| Compound | Space group | Functional | Remark | Result | experiment |
|---|---|---|---|---|---|
| CdPbSSe | P3m1 | r2SCAN+rVV10 | - | hole mass (harmonic mean over directions) 1.017 m_e | - |
| Cd3Zn2Te5 | I-4m2 | TASK | - | hole mass (harmonic mean over directions) 0.279 m_e | - |
| Ca6HfSe8 | Fm-3m | DFT (r2SCAN) | - | hole mass (harmonic mean over directions) 0.525 m_e; highest zone-centre vibration of the computed cell 264.6 cm⁻¹ | - |
| Al7As4Sb3 | R3m | AM05 | - | hole mass (harmonic mean over directions) 0.261 m_e | - |
| BaTeI | Immm | TPSS | - | hole mass (harmonic mean over directions) 1.333 m_e | - |
| LiTaIrAl | F-43m | LDA (VWN) | - | hole mass (harmonic mean over directions) 0.263 m_e | - |
| Ca2In2I5Cl | Amm2 | TASK | - | hole mass (harmonic mean over directions) 1.391 m_e | - |
| CaAgSb | P63mc | DFT (r2SCAN) | - | hole mass (harmonic mean over directions) 0.198 m_e | CaAgSb (Pnma): hole mass = 0.5 m_e (polycrystal, 323 K, Seebeck and Hall data) |
| Ag2B2Te3Se | C2 | DFT (r2SCAN) | - | hole mass (harmonic mean over directions) 0.225 m_e; highest zone-centre vibration of the computed cell 545.8 cm⁻¹ | - |
| LiAgB2Se4 | I-4 | DFT (r2SCAN) | - | hole mass (harmonic mean over directions) 0.915 m_e | - |
| RbCuS | Cmcm | DFT (r2SCAN) | doubtful | hole mass (harmonic mean over directions) 1.302 m_e | - |
| Hg3As2Cl2 | P-1 | DFT (LDA) | - | hole mass (harmonic mean over directions) 0.211 m_e | - |
| SrZn2F6 | C2/m | DFT (r2SCAN) | doubtful | hole mass (harmonic mean over directions) 5.394 m_e | - |
| MgBiS2I | C2/m | DFT (r2SCAN) | - | hole mass (harmonic mean over directions) 0.807 m_e; highest zone-centre vibration of the computed cell 312.9 cm⁻¹ | - |
| Sr2H3Br | P-3m1 | r2SCAN+D3(BJ) | - | hole mass (harmonic mean over directions) 0.351 m_e | - |
| SrLaF5 | C2/c | HISS+SOC | doubtful | hole mass (harmonic mean over directions) 2.277 m_e | - |
| cesium hexachloroniobate(V) | R-3 | DFT (r2SCAN) | doubtful: two programs disagree under PBEsol | hole mass (harmonic mean over directions) 3.220 m_e | - |
| Hf2ZrSe4S2 | Cm | DFT (r2SCAN) | - | hole mass (harmonic mean over directions) 0.740 m_e; highest zone-centre vibration of the computed cell 339.0 cm⁻¹; energy of mixing from Hf2ZrS6 and Hf2ZrSe6 in the Cm structure 4.478 meV/atom | - |
| WMo3Te8 | Imm2 | SOGGA | - | hole mass (harmonic mean over directions) 1.480 m_e | - |
| VNO5 | P4/nmm | BEEF-vdW | - | hole mass (harmonic mean over directions) 2.495 m_e | - |
| Ba3GeS4O | R3m | DFT (r2SCAN) | doubtful | hole mass (harmonic mean over directions) 1.591 m_e | - |
| NaMgCuSe2 | P2/c | rev-vdW-DF2 | doubtful | hole mass (harmonic mean over directions) 0.888 m_e | - |
| YTlPbI6 | P312 | DFT-PBEsol | - | hole mass (harmonic mean over directions) 1.549 m_e; shear modulus (Hill average) 4.35 GPa; Young's modulus (Hill average) 11.82 GPa; elastic constant C11 24.05 GPa; elastic constant C12 15.56 GPa | - |
| HgZn5S6 | C222 | DFT (r2SCAN) | - | hole mass (harmonic mean over directions) 0.409 m_e | - |
| KLi2Sb | R3m | MS0 | doubtful | hole mass (harmonic mean over directions) 0.430 m_e | - |
| CsCuI2 | P4/nmm | MS0 | - | hole mass (harmonic mean over directions) 0.704 m_e | - |
| Na2Li2SrP2 | R-3m | SG4 | doubtful | hole mass (harmonic mean over directions) 0.391 m_e | - |
| Y4S4TeSe | C2/m | BEEF-vdW | - | hole mass (harmonic mean over directions) 0.814 m_e; highest zone-centre vibration of the computed cell 311.1 cm⁻¹ | - |
| Li2AgAuHfS4 | I222 | mBJ | - | hole mass (harmonic mean over directions) 0.962 m_e | - |
| BeCu2Cl4 | I-42m | DFT (LDA) | - | hole mass (harmonic mean over directions) 1.920 m_e | - |
| Li2GeSSe2 | Imm2 | optB88-vdW | - | hole mass (harmonic mean over directions) 0.804 m_e | - |
| YSi2TaSe8 | I-4m2 | r2SCAN+D3(BJ) | - | hole mass (harmonic mean over directions) 0.880 m_e | - |